First-principles data

Q: What does r2SCAN+rVV10 and r2SCAN give for Sr3CaSe4 (Cmmm)?
A: The peak center of the strongest Raman line is 148 cm^-1, the percentage of the total Raman spectral area in the strongest line is 70, the absolute Raman scattering efficiency of the strongest line is 3.7 ×10⁻⁹ per cm per sr, the total Raman scattering efficiency is 5.3 ×10⁻⁹ per cm per sr and the average ion-clamped dielectric constant is 4.82.

Q: What does r2SCAN give for MgAu2(SO4)4 (Fdd2)?
A: The peak center of the strongest Raman line is 1234 cm^-1, the percentage of the total Raman spectral area in the strongest line is 20, the absolute Raman scattering efficiency of the strongest line is 740 ×10⁻⁹ per cm per sr, the total Raman scattering efficiency is 3600 ×10⁻⁹ per cm per sr and the average ion-clamped dielectric constant is 3.20.

Task: estimate the r2SCAN result for B4 S7 Sr1 (Pmn2_1).
Answer: peak center of the strongest Raman line 353 cm^-1, percentage of the total Raman spectral area in the strongest line 12, absolute Raman scattering efficiency of the strongest line 140 ×10⁻⁹ per cm per sr, total Raman scattering efficiency 1100 ×10⁻⁹ per cm per sr and average ion-clamped dielectric constant 5.92

Q: What does r2SCAN give for wurtzite beryllium sulfide (P6_3mc)?
A: The peak center of the strongest Raman line is 556 cm^-1, the percentage of the total Raman spectral area in the strongest line is 40, the absolute Raman scattering efficiency of the strongest line is 46 ×10⁻⁹ per cm per sr, the total Raman scattering efficiency is 110 ×10⁻⁹ per cm per sr and the average ion-clamped dielectric constant is 4.94.

Q: What does r2SCAN give for tetragonal arsenic pentoxide?
A: The peak center of the strongest Raman line is 563 cm^-1, the percentage of the total Raman spectral area in the strongest line is 33, the absolute Raman scattering efficiency of the strongest line is 210 ×10⁻⁹ per cm per sr, the total Raman scattering efficiency is 650 ×10⁻⁹ per cm per sr and the average ion-clamped dielectric constant is 3.37.

Q: What does r2SCAN give for Bi3 F1 O14 Se5 (P2_1)?
A: The peak center of the strongest Raman line is 837 cm^-1, the percentage of the total Raman spectral area in the strongest line is 5, the absolute Raman scattering efficiency of the strongest line is 82 ×10⁻⁹ per cm per sr, the total Raman scattering efficiency is 1600 ×10⁻⁹ per cm per sr and the average ion-clamped dielectric constant is 3.89.

Task: estimate the r2SCAN result for BaGa2GeS6 (BGGS) (P1).
Answer: peak center of the strongest Raman line 305 cm^-1, percentage of the total Raman spectral area in the strongest line 31, absolute Raman scattering efficiency of the strongest line 1000 ×10⁻⁹ per cm per sr, total Raman scattering efficiency 3400 ×10⁻⁹ per cm per sr and average ion-clamped dielectric constant 5.29

Q: What does r2SCAN give for La4Zr3O12 (P1)?
A: The peak center of the strongest Raman line is 68 cm^-1, the percentage of the total Raman spectral area in the strongest line is 12, the absolute Raman scattering efficiency of the strongest line is 100 ×10⁻⁹ per cm per sr, the total Raman scattering efficiency is 860 ×10⁻⁹ per cm per sr and the average ion-clamped dielectric constant is 4.44.

Task: estimate the r2SCAN result for SnB4O7 (Pmn21).
Answer: peak center of the strongest Raman line 135 cm^-1, percentage of the total Raman spectral area in the strongest line 31, absolute Raman scattering efficiency of the strongest line 85 ×10⁻⁹ per cm per sr, total Raman scattering efficiency 270 ×10⁻⁹ per cm per sr and average ion-clamped dielectric constant 3.75

Task: estimate the r2SCAN+rVV10 and r2SCAN result for Mo1 O8 P2 (P2_12_12).
Answer: peak center of the strongest Raman line 1028 cm^-1, percentage of the total Raman spectral area in the strongest line 34, absolute Raman scattering efficiency of the strongest line 200 ×10⁻⁹ per cm per sr, total Raman scattering efficiency 600 ×10⁻⁹ per cm per sr and average ion-clamped dielectric constant 2.97

Task: estimate the r2SCAN result for the zinc indium tin phosphide ZnIn2SnP4 (I-42m).
Answer: peak center of the strongest Raman line 296 cm^-1, percentage of the total Raman spectral area in the strongest line 64, absolute Raman scattering efficiency of the strongest line 5900 ×10⁻⁹ per cm per sr, total Raman scattering efficiency 9300 ×10⁻⁹ per cm per sr and average ion-clamped dielectric constant 10.15

Q: What does r2SCAN give for Al2CS (I-42d)?
A: The peak center of the strongest Raman line is 391 cm^-1, the percentage of the total Raman spectral area in the strongest line is 43, the absolute Raman scattering efficiency of the strongest line is 88 ×10⁻⁹ per cm per sr, the total Raman scattering efficiency is 200 ×10⁻⁹ per cm per sr and the average ion-clamped dielectric constant is 6.02.

Q: What does r2SCAN give for half-Heusler ScPdSb (F-43m)?
A: The peak center of the strongest Raman line is 168 cm^-1, the percentage of the total Raman spectral area in the strongest line is 78, the absolute Raman scattering efficiency of the strongest line is 9400 ×10⁻⁹ per cm per sr, the total Raman scattering efficiency is 12000 ×10⁻⁹ per cm per sr and the average ion-clamped dielectric constant is 16.21.

Q: What does r2SCAN give for TiSiO4 (F-43m)?
A: The peak center of the strongest Raman line is 1094 cm^-1, the percentage of the total Raman spectral area in the strongest line is 33, the absolute Raman scattering efficiency of the strongest line is 47 ×10⁻⁹ per cm per sr, the total Raman scattering efficiency is 140 ×10⁻⁹ per cm per sr and the average ion-clamped dielectric constant is 2.46.

Experiment gives Y2SiO5 (C2/c) an electronic permittivity of 3.12 (middle principal value, infrared generalized ellipsometry).
Task: estimate the r2SCAN result for X2 phase yttrium orthosilicate.
Answer: peak center of the strongest Raman line 92 cm^-1, percentage of the total Raman spectral area in the strongest line 13, absolute Raman scattering efficiency of the strongest line 26 ×10⁻⁹ per cm per sr, total Raman scattering efficiency 210 ×10⁻⁹ per cm per sr and average ion-clamped dielectric constant 3.30

Task: estimate the r2SCAN result for Li4GeO4 (Cmcm).
Answer: peak center of the strongest Raman line 759 cm^-1, percentage of the total Raman spectral area in the strongest line 54, absolute Raman scattering efficiency of the strongest line 77 ×10⁻⁹ per cm per sr, total Raman scattering efficiency 140 ×10⁻⁹ per cm per sr and average ion-clamped dielectric constant 2.80

Measurements on GaPO4 (P3121) find an electronic permittivity of 2.57 (optical).
Task: estimate the r2SCAN result for berlinite-type gallium phosphate.
Answer: peak center of the strongest Raman line 455 cm^-1, percentage of the total Raman spectral area in the strongest line 28, absolute Raman scattering efficiency of the strongest line 50 ×10⁻⁹ per cm per sr, total Raman scattering efficiency 180 ×10⁻⁹ per cm per sr and average ion-clamped dielectric constant 2.60

Measurements on SnS (Pnma) find an electronic permittivity of 19 (single crystal, along b, 300 K, oscillator fit to polarised far-infrared reflectivity).
Task: estimate the r2SCAN+rVV10 and r2SCAN result for alpha-tin monosulfide.
Answer: peak center of the strongest Raman line 205 cm^-1, percentage of the total Raman spectral area in the strongest line 57, absolute Raman scattering efficiency of the strongest line 42000 ×10⁻⁹ per cm per sr, total Raman scattering efficiency 74000 ×10⁻⁹ per cm per sr and average ion-clamped dielectric constant 12.46

Q: What does r2SCAN+rVV10 and r2SCAN give for paralaurionite (lead hydroxychloride)?
A: The peak center of the strongest Raman line is 109 cm^-1, the percentage of the total Raman spectral area in the strongest line is 24, the absolute Raman scattering efficiency of the strongest line is 350 ×10⁻⁹ per cm per sr, the total Raman scattering efficiency is 1400 ×10⁻⁹ per cm per sr and the average ion-clamped dielectric constant is 4.32.

Q: What does r2SCAN+rVV10 and r2SCAN give for the barium antimonide Ba5Sb4 (Cmce)?
A: The peak center of the strongest Raman line is 158 cm^-1, the percentage of the total Raman spectral area in the strongest line is 25, the absolute Raman scattering efficiency of the strongest line is 18000 ×10⁻⁹ per cm per sr, the total Raman scattering efficiency is 71000 ×10⁻⁹ per cm per sr and the average ion-clamped dielectric constant is 9.68.

Task: estimate the r2SCAN+rVV10 and r2SCAN result for Ba1 Mg1 P1 Sb1 Sr1 (Cmc2_1).
Answer: peak center of the strongest Raman line 274 cm^-1, percentage of the total Raman spectral area in the strongest line 23, absolute Raman scattering efficiency of the strongest line 880 ×10⁻⁹ per cm per sr, total Raman scattering efficiency 3900 ×10⁻⁹ per cm per sr and average ion-clamped dielectric constant 8.01

Q: What does r2SCAN give for Sr2GaNbO6 (I4/m)?
A: The peak center of the strongest Raman line is 834 cm^-1, the percentage of the total Raman spectral area in the strongest line is 36, the absolute Raman scattering efficiency of the strongest line is 120 ×10⁻⁹ per cm per sr, the total Raman scattering efficiency is 330 ×10⁻⁹ per cm per sr and the average ion-clamped dielectric constant is 4.39.

Task: estimate the r2SCAN result for F3 Ge3 O4 P1 (P1).
Answer: peak center of the strongest Raman line 62 cm^-1, percentage of the total Raman spectral area in the strongest line 10, absolute Raman scattering efficiency of the strongest line 43 ×10⁻⁹ per cm per sr, total Raman scattering efficiency 450 ×10⁻⁹ per cm per sr and average ion-clamped dielectric constant 2.92

Q: What does r2SCAN+rVV10 and r2SCAN give for MgGa2Te4 (I-42m)?
A: The peak center of the strongest Raman line is 106 cm^-1, the percentage of the total Raman spectral area in the strongest line is 43, the absolute Raman scattering efficiency of the strongest line is 6900 ×10⁻⁹ per cm per sr, the total Raman scattering efficiency is 16000 ×10⁻⁹ per cm per sr and the average ion-clamped dielectric constant is 8.03.